Tl2Mg(SeO4)2·6H2O (P21/c): theory against experiment

Volume
- calculated, r2SCAN: 11.5 Å³/atom
- expt.: 11.64 Å³/atom (295 K, diffraction)